Computed values

GW (G0W0 from HSE06) gives tetragonal CsRb₃Ba₄As₂Sb₂ in I4mm, tetragonal a theoretical band gap of 1.52 eV.
BLYP predicts that tetragonal germanium disulphide in I4̄2d, tetragonal has a theoretical band gap of 2.19 eV. Measurements on GeS2 (phase not stated) find a band gap of 3.4 eV.
RS-DDH predicts that orthorhombic MgHgS₂ in Pmn2₁, orthorhombic has a theoretical band gap of 2.01 eV.
DFT-HSE06 gives trigonal Fe₂Al in P3̄m1, trigonal a theoretical band gap of 0.00 eV.
rev-vdW-DF2 gives a (112̄0)-oriented rhombohedral SrAg₂Zn surface in R3m, rhombohedral (9.1 Å slab) a theoretical band gap of 0.00 eV.
HSEsol predicts that a (100)-oriented tetragonal LaRuNAs surface in P4/nmm, tetragonal (4.0 Å slab) has a theoretical band gap of 0.00 eV.
LMBJ gives melilite-type distrontium magnesium disilicate a theoretical band gap of 7.36 eV. In experiments on it, the optical gap is 7.0 eV (roughly, between 10 K and room temperature, from the excitation spectra of Eu²⁺).
DFT-HSE06 predicts that triclinic La₄Se₃S₅ in P1, triclinic has a theoretical band gap of 0.94 eV.
DFT-HSE06 predicts that a (0001) thin film of AuCu₂Sn₄ (thickness: approx. 9 Å, indexing: ordered cell) has a theoretical band gap of 0.00 eV.
DFT (LDA) predicts that the (11-20) surface of CaAuAs in P63mc (8.8 Å film) has a theoretical band gap of 0.49 eV.
DFT-HSE06 predicts that a (010)-oriented triclinic V₃Mo₃Al surface in P1̄, triclinic (11.3 Å slab) has a theoretical band gap of 0.00 eV.
DFT-PBEsol predicts that monoclinic Y₂Sc₈AlGaN₁₂ in Cm, monoclinic (remark: doubtful: it relaxed to a cell whose proportions differ from the given one's by over 8%) has a theoretical band gap of 0.10 eV.
LDA (VWN) gives a (001) thin film of ScZnIn₂ (~7 Å slab cut parallel to the {0001} planes of the hexagonal parent structure) a theoretical band gap of 0.00 eV.
HSE12s predicts that the (110) surface of C49 TiSi2 in Cmcm (10.2 Å film) has a theoretical band gap of 0.00 eV. Measurements on bulk TiSi2 (C49, Cmcm) find a band gap of 0 eV (metallic, no gap).
PBEsol+DMFT gives Mn3P in I-4 a theoretical band gap of 0.00 eV. When it is measured, the band gap is 0 eV (a metal, no gap).
v2-sregTM predicts that a (100)-oriented tetragonal TiNi₅Cu₂ surface in I4/mmm, tetragonal (5.4 Å slab) has a theoretical band gap of 0.00 eV.
HSE12 gives trigonal TiSnPtSe₆ in P312, trigonal a theoretical band gap of 1.08 eV.
HISS predicts that the (001) surface of NaScGe2O6 in C2/c (10.7 Å film) has a theoretical band gap of 4.31 eV.
DFT-PBEsol gives the (010) surface of Ti2W in P21/m (11.2 Å film) a theoretical band gap of 0.00 eV.
DFT-HSE06 predicts that tetragonal Al₅PSb₄ in I4̄, tetragonal has a theoretical band gap of 1.77 eV.
DFT-PBEsol gives orthorhombic BaCd in Pmma, orthorhombic a theoretical band gap of 0.00 eV.
DFT-r2SCAN gives a (100)-oriented tetragonal Y₂RuF₂ surface in I4/mmm, tetragonal (3.5 Å slab) a theoretical band gap of 0.00 eV.
DFT-PBEsol gives a (110)-oriented cubic Nb₂WMo surface in Fm3̄m, cubic (9.0 Å slab) a theoretical band gap of 0.00 eV.
DFT-HSE06 predicts that a (100)-oriented orthorhombic Ti₅Pd surface in Cmmm, orthorhombic (6.6 Å slab) has a theoretical band gap of 0.00 eV.
SOGGA predicts that monoclinic Ba₃Sr₂SnS₆ in C2, monoclinic has a theoretical band gap of 1.60 eV.
MGGAC predicts that NiAs-type AlP in P63/mmc has a theoretical band gap of 0.00 eV. In the lab, AlP (zincblende, F-43m) shows a band gap of 2.45 eV (298 K, indirect).
DFT-HSE06 gives a (112̄0)-oriented rhombohedral HfZr₂NbN₄ surface in R3m, rhombohedral (4.8 Å slab) a theoretical band gap of 0.00 eV.
HSE06+D3 gives a 2D slab of monoclinic Hf₂Zr₃S₇Se₃ in Cm, monoclinic (2-layer slab) a theoretical band gap of 1.50 eV.
DFT (LDA) predicts that PtTa2Te6 in C2/m has a theoretical band gap of 0.00 eV.
WC predicts that tetragonal La₄AgAl in P4/mmm, tetragonal has a theoretical band gap of 0.00 eV.
DFT-PBEsol gives a (111)-oriented cubic Mn₂Rh₆B surface in Fm3̄m, cubic (4.5 Å slab) a theoretical band gap of 0.00 eV.
HSEsol gives a (100)-oriented tetragonal Pd₇CuAs₂ surface in I4/mmm, tetragonal (4.0 Å slab) a theoretical band gap of 0.00 eV.